DFT results

Formula; Symmetry; Case; experiment; Method; Remark; Result
Mg2SnHg2Te5; R3m; -; -; SCAN; -; D(E) averaged from about 0.2 eV below to about 0.2 eV above E_F 0.206 states/eV per atom
Pd5CuAg4; P4/mmm; constrained to the Pd5CuIn4 lattice; -; SG4; doubtful; D(E) averaged from about 0.2 eV below to about 0.2 eV above E_F 0.714 states/eV per atom
Fe2SnSi; P4/mmm; -; -; vdW-DF2; -; "D(E) averaged from about 0.2 eV below to about 0.2 eV above E_F 0.475 states/eV per atom; average band velocity magnitude at E_F 2.879 10⁵ m/s"
InGeP; P6_3mc; -4.5% biaxial strain parallel to (11-20), zero out-of-plane strain; -; DFT (LDA); -; D(E) averaged from about 0.2 eV below to about 0.2 eV above E_F 0.408 states/eV per atom
Fe5PtCoNi3; P4mm; -; -; PBEsol+SOC; -; "D(E) averaged from about 0.2 eV below to about 0.2 eV above E_F 0.861 states/eV per atom; maximum local spin moment 2.658 Bohr magnetons; highest atom-resolved orbital moment m_L in absolute value 0.088 Bohr magnetons"
In4N2AsSb; P-4m2; -; -; DFT (LDA); -; D(E) averaged from about 0.2 eV below to about 0.2 eV above E_F 0.251 states/eV per atom
Zr2Te; P6_3/mmc; -; -; BLYP; -; D(E) averaged from about 0.2 eV below to about 0.2 eV above E_F 0.569 states/eV per atom
LuYAl6; P4/mmm; -; -; DFT (LDA); -; D(E) averaged from about 0.2 eV below to about 0.2 eV above E_F 0.343 states/eV per atom
Ta3B4; Immm; strained +4.5% in shear between [100] and [001]; -; MS0; -; D(E) averaged from about 0.2 eV below to about 0.2 eV above E_F 0.253 states/eV per atom
Zr2TiWSi4; Pm; +1.5% (001) biaxial strain; -; SCAN; -; D(E) averaged from about 0.2 eV below to about 0.2 eV above E_F 0.510 states/eV per atom
Fe3GeO4; I-42m; P = 6 GPa; -; DFT-PBEsol; not the ground state; "D(E) averaged from about 0.2 eV below to about 0.2 eV above E_F 0.682 states/eV per atom; spin polarization near the Fermi level -96.15 %; maximum local spin moment 3.358 Bohr magnetons"
alpha-WB; -; -; -; DFT-r2SCAN; -; D(E) averaged from about 0.2 eV below to about 0.2 eV above E_F 0.285 states/eV per atom
Mg2HfPb; P4/mmm; -; -; DFT (LDA); -; "D(E) averaged from about 0.2 eV below to about 0.2 eV above E_F 0.434 states/eV per atom; average band velocity magnitude at E_F 6.066 10⁵ m/s"
BaHgIn; P6_3/mmc; -; -; SCAN; doubtful; D(E) averaged from about 0.2 eV below to about 0.2 eV above E_F 0.623 states/eV per atom
NiAg2CuIn2; P3m1; -; -; revTPSS; -; D(E) averaged from about 0.2 eV below to about 0.2 eV above E_F 0.327 states/eV per atom
GdRu2Si2; I4/mmm; -; ordered moment = 6.98 μB (tetragonal ThCr2Si2-type, for Gd, 5 K, neutron powder diffraction); LDA+U; -; "D(E) averaged from about 0.2 eV below to about 0.2 eV above E_F 0.494 states/eV per atom; spin polarization near the Fermi level -6.65 %; maximum local spin moment 7.083 Bohr magnetons"
InGaNSb; P3m1; P = 6 GPa; -; optB88-vdW; -; D(E) averaged from about 0.2 eV below to about 0.2 eV above E_F 0.291 states/eV per atom
TlFeSe2; C2/m; -; -; DFT-r2SCAN; "not the ground state; doubtful"; D(E) averaged from about 0.2 eV below to about 0.2 eV above E_F 0.672 states/eV per atom
Ni2CuIn2; P3m1; -; -; LDA (VWN); -; D(E) averaged from about 0.2 eV below to about 0.2 eV above E_F 0.574 states/eV per atom
FeRuPt4Ni4; P4mm; +0.75% (110) biaxial strain; -; HSEsol; -; "D(E) averaged from about 0.2 eV below to about 0.2 eV above E_F 0.421 states/eV per atom; spin polarization near the Fermi level -21.36 %; maximum local spin moment 3.412 Bohr magnetons"
Fe5Sn; Cmmm; constrained to the Fe5Ge lattice; -; DFT-r2SCAN; -; "D(E) averaged from about 0.2 eV below to about 0.2 eV above E_F 0.547 states/eV per atom; spin polarization near the Fermi level -41.58 %; maximum local spin moment 2.696 Bohr magnetons"
PbCd2SnTe4; Pmmm; -; -; DFT-r2SCAN; -; D(E) averaged from about 0.2 eV below to about 0.2 eV above E_F 0.161 states/eV per atom
B2 CoFe; Pm-3m; +1.6% [001] uniaxial strain; "unstrained Fe0.5Co0.5 (alloy): magnetic anisotropy constant = -0.0068 MJ/m³ (293 K, K1; composition in %); unstrained CoFe (Pm-3m): ordered moment = 2.8 μB (for Fe, ordered alloy, approximate, neutron diffraction and magnetization)"; rVV10; -; "D(E) averaged from about 0.2 eV below to about 0.2 eV above E_F 0.814 states/eV per atom; average band velocity magnitude at E_F 3.669 10⁵ m/s; spin polarization near the Fermi level -60.88 %; maximum local spin moment 2.787 Bohr magnetons; magnetocrystalline anisotropy energy (MAE, easy axis positive) 0.025 meV/atom; magnetocrystalline anisotropy energy density (positive for an easy axis) 0.345 MJ/m³"
ZnInF6; R-3; +2.4% [0001] uniaxial strain, lateral dimensions fixed; -; DFT-PBEsol; -; "D(E) averaged from about 0.2 eV below to about 0.2 eV above E_F 1.071 states/eV per atom; strain energy 0.642 meV/atom; uniaxial stress (+ tensile, − compressive) 1.518 GPa"
Tl2Bi2Se5; P-3m1; -; -; DFT-r2SCAN; -; D(E) averaged from about 0.2 eV below to about 0.2 eV above E_F 0.279 states/eV per atom
RhAu8; I4/mmm; -; -; SOGGA; -; D(E) averaged from about 0.2 eV below to about 0.2 eV above E_F 0.504 states/eV per atom
MnNi5Pd2; I4/mmm; constrained to the MnNi5Cu2 lattice; -; DFT-r2SCAN; -; "D(E) averaged from about 0.2 eV below to about 0.2 eV above E_F 0.787 states/eV per atom; spin polarization near the Fermi level -48.49 %; maximum local spin moment 3.441 Bohr magnetons"
BaSrCrSnO6; F-43m; -1.5% (001) biaxial strain; -; DFT-r2SCAN; -; "D(E) averaged from about 0.2 eV below to about 0.2 eV above E_F 0.154 states/eV per atom; spin polarization near the Fermi level 100 %; maximum local spin moment 1.960 Bohr magnetons; strain energy 0.410 meV/atom; half-trace of the in-plane stress tensor (compression negative) -3.905 GPa"
TaRuCo2; I4/mmm; -1.6% (001) biaxial strain; -; DFT-r2SCAN; -; "D(E) averaged from about 0.2 eV below to about 0.2 eV above E_F 0.714 states/eV per atom; average band velocity magnitude at E_F 3.365 10⁵ m/s; strain energy 10.57 meV/atom; half-trace of the in-plane stress tensor (compression negative) -8.372 GPa"
A15 V3Ge; -; +1.5% [110] uniaxial strain, lateral dimensions fixed; -; DFT-PBEsol; -; "D(E) averaged from about 0.2 eV below to about 0.2 eV above E_F 1.531 states/eV per atom; strain energy 1.815 meV/atom; uniaxial stress (+ tensile, − compressive) 3.682 GPa"
Fe2Ni; Immm; -; -; DFT-PBEsol; -; "D(E) averaged from about 0.2 eV below to about 0.2 eV above E_F 0.820 states/eV per atom; average band velocity magnitude at E_F 3.117 10⁵ m/s; spin polarization near the Fermi level -51.40 %; maximum local spin moment 2.571 Bohr magnetons"
cubic BaPbO3; Pm-3m; -; -; PBEsol+U; -; D(E) averaged from about 0.2 eV below to about 0.2 eV above E_F 0.375 states/eV per atom